Calculations on CeRu2Si2 (space group I4/mmm) (uniaxial strain ∥ [100]: -1%) with PET-OMat-S (machine-learned potential) yield a mean atomic volume of 17 Å^3/atom. In the lab, unstrained CeRu2Si2 (I4/mmm) shows a volume of 17.15 Å³/atom (diffraction). Calculations on beta-FeB (space group Pnma) with PET-OMat-S (machine-learned potential) yield a mean atomic volume of 8 Å^3/atom. In experiments on FeB (Pnma), the volume is 8.23 Å³/atom (300 K, diffraction). Calculations on Hf3ZrO8 (space group P-1) with PBE yield a mean atomic volume of 11 Å^3/atom. Calculations on Ga2Al3PSb4 (space group R3m) with r2SCAN yield a mean atomic volume of 27 Å^3/atom. With PET-OMat-S (machine-learned potential), we obtain for corundum-type Ti2O3 (biaxially strained by +1% in the (0001) plane) a mean atomic volume of 11 Å^3/atom. Measurements on unstrained Ti2O3 (R-3c) find a volume of 10.44 Å³/atom (diffraction). Calculations on NbMo3S8 (space group Imm2) with LDA yield a mean atomic volume of 17 Å^3/atom. With PBE, we obtain for MgV2O4 (space group Imma) a mean atomic volume of 11 Å^3/atom. In experiments on MgV2O4 (Fd-3m), the volume is 10.66 Å³/atom (diffraction). With r2SCAN, we obtain for Ag3CuIn8 (space group C222) a mean atomic volume of 22 Å^3/atom.